Simulation summary

| Crystal | Symmetry | Case | Functional | Remark | Result | experiment |
|---|---|---|---|---|---|---|
| orthorhombic ordered Cd0.25Hg0.75Se0.25Te0.75 | Pmm2, no. 25 | - | r2SCAN | - | theoretical bandgap 0.00 eV | - |
| hexagonal ordered ScBr1.5I1.5 | P-6, no. 174 | - | PBE | - | theoretical lowest direct bandgap 1.347 eV | - |
| OsSb2 | Pnnm | +2% uniaxial strain along [100], other dimensions held | r2SCAN | - | hole eff. mass (directional harmonic avg.) 0.443 m_0; elastic strain energy 7.220 meV/atom; uniaxial tensile stress (negative in compression) 5.265 GPa | - |
| HfSnSi2O8 | Pm | +2% biaxial strain in the (001) plane | HSE06@PBE | - | theoretical lowest direct bandgap 4.222 eV | - |
| tetragonal ordered Hf0.25Zr0.75O2 | P-42m, no. 111 | - | PBEsol | without LO-TO splitting | highest optical phonon frequency at Γ 707 1/cm | - |
| hexagonal MoTiS4 | P-6m2, no. 187 | uniaxial strain ε = -0.75% along [1-100] | LAK | doubtful: the average over energy may be far from the value at the Fermi level itself, and can even change the other way | density of states N(E) averaged over approximately EF ± 0.2 eV 0.134 states/eV per atom | - |
| In5GaP2Sb4 | Cm | +2% biaxial strain in the (001) plane | PBE | - | lattice constant a 23.79 Å; b-axis lattice constant 4.574 Å; cell length c 7.701 Å; crystallographic density Dx 5.031 g/cm3; average nearest-neighbour interatomic distance 2.677 Å; distance from indium to the closest atom in its first coordination shell 2.594 Å | - |
| tetragonal NbZrHfVO8 | I-4, no. 82 | pressure: 6 GPa | PBEsol | - | magnetization M 0.17 μB/atom | - |
| hexagonal HfWS4 | P-6m2, no. 187 | - | rVV10 | - | density of states N(E) averaged over approximately EF ± 0.2 eV 0.231 states/eV per atom | - |
| tetragonal HgMg2SeTe2 | I-4m2, no. 119 | +3.6% biaxial strain parallel to (001) | PET-MAD-S 1.6 (machine-learned potential) | without LO-TO splitting | highest optical phonon frequency at Γ 266 1/cm | - |
| tetragonal CoPtFeMn | P4mm, no. 99 | - | PET-OMat-S (machine-learned potential) | doubtful: it relaxed to a cell whose proportions differ from the given one's by over 8% | volume per atom 13.2 Å3/atom | - |
| monoclinic ordered Ba0.5Sr0.5Sb2O6 | P2/m, no. 10 | - | r2SCAN | doubtful: it includes the strain energy of another functional's geometry | formation enthalpy -2.13 eV atom⁻¹ | - |
| tetragonal InKTe2 | I4/mcm, no. 140 | +3% biaxial strain parallel to (110) | HSE06@PBE | - | theoretical bandgap 1.67 eV | - |
| orthorhombic AgNiCo2 | Pmm2, no. 25 | - | optB88-vdW | doubtful: it includes the strain energy of another functional's geometry | formation enthalpy 0.35 eV atom⁻¹ | - |
| trigonal ordered W0.5Mo0.5S0.5Te1.5 | P3m1, no. 156 | - | rVV10 | - | volume per atom 24.3 Å3/atom | - |
| SnHf2MoS8 | P3m1 | at 8 GPa | PBE+D3(BJ) | - | volume per atom 18.0 Å3/atom | - |
| ZrS2 | - | isolated sheet, biaxial strain ε∥ = +1.5% | PBEsol | - | theoretical bandgap 0.88 eV | - |
| MgCdHgSe3 | P3m1 | - | PET-OMat-S (machine-learned potential) | - | elastic stiffness c44 13.20 GPa; νH 0.347; longitudinal wave velocity of the polycrystalline aggregate 3.414 km/s; vt (polycrystal) 1.652 km/s; Debye temperature ΘD from the average sound velocity 179.6 K | - |
| monoclinic CSi2N4 | P21/m, no. 11 | - | GFN1-xTB (tight binding) | - | volume per atom 9.4 Å3/atom | - |
| tetragonal CuNaO | I4/mmm, no. 139 | uniaxial strain ε = +1.5% along [100] | PBE | - | cell length c 4.735 Å; crystallographic density Dx 3.599 g/cm3; average nearest-neighbour interatomic distance 2.031 Å; distance from oxygen to the closest atom in its first coordination shell 1.853 Å; longest O bond length in the first coordination shell 1.854 Å; mean lateral strain ε_lat -0.446 % | unstrained CuNaO (I4/mmm): a = 8.861, c = 4.666 Å (diffraction) |
| orthorhombic Ti4SiAl3 | Cmmm, no. 65 | - | optB88-vdW | - | density of states N(E) averaged over approximately EF ± 0.2 eV 0.731 states/eV per atom | - |
| Heusler Zn2AgAu | - | +2.4% biaxial strain parallel to (001) | PBEsol | - | density of states N(E) averaged over approximately EF ± 0.2 eV 0.237 states/eV per atom; ⟨vF⟩ 14.17 10⁵ m/s; mean in-plane stress σ∥ (positive = tensile) 0.976 GPa | - |
| monoclinic ordered WS0.5Se1.5 | C2/m, no. 12 | shear strain of +4.5% between the [010] and [100] directions | GFN1-xTB (tight binding) | - | hole eff. mass (directional harmonic avg.) 0.769 m_0; elastic strain energy 1.927 meV/atom; shear stress σs 0.695 GPa | - |
| orthorhombic AlCuTi2 | Cmmm, no. 65 | - | EAM (force field) | - | volume per atom 16.0 Å3/atom | - |
| trigonal ordered In0.5Ga0.25Al0.25N | P3m1, no. 156 | +1% biaxial strain parallel to (0001) | GW (G0W0@PBEsol) | - | theoretical lowest direct bandgap 1.151 eV | - |
| B1 InN | - | with the lattice vectors of HfN | PET-OMAD-S (machine-learned potential) | without LO-TO splitting | highest optical phonon frequency at Γ 388 1/cm | InN (F-43m): highest zone-centre phonon = 457 cm⁻¹ (film, Raman scattering) |
| omega-Ta | P6/mmm | - | r2SCAN | - | min. optical phonon freq. at Γ (imag. as negative) -98.93 1/cm | - |
| cubic GaW4S8 | F-43m, no. 216 | +0.75% biaxial strain parallel to (001) | vdW-DF2 | - | theoretical bandgap 0.00 eV | - |
| orthorhombic Ni5Pt3CoFe3 | Pmm2, no. 25 | - | PET-OMat-S (machine-learned potential) | - | formation enthalpy -0.17 eV atom⁻¹ | - |
| monoclinic HfGeTi2O8 | P2, no. 3 | +1.2% biaxial strain parallel to (001) | CHGNet 0.3.0+D3(BJ) (machine-learned potential) | - | elastic strain energy 2.843 meV/atom; mean in-plane stress σ∥ (positive = tensile) 3.118 GPa | - |
| Ca2TiNbO6 | Pmm2 | - | SevenNet-0 (machine-learned potential) | - | arithmetic mean of the Voigt and Reuss shear moduli 45.41 GPa; Hill-averaged Young's modulus 121.8 GPa; νH 0.341; longitudinal wave velocity of the polycrystalline aggregate 6.763 km/s; vt (polycrystal) 3.319 km/s; Debye temperature ΘD from the average sound velocity 474.8 K | - |
| trigonal WNbC | P3m1, no. 156 | - | PBEsol | - | crystallographic density Dx 12.29 g/cm3; average nearest-neighbour interatomic distance 2.132 Å; lattice constant a 3.078 Å; cell length c 4.755 Å; average distance from the Nb site to its 3 nearest neighbors 2.169 Å | - |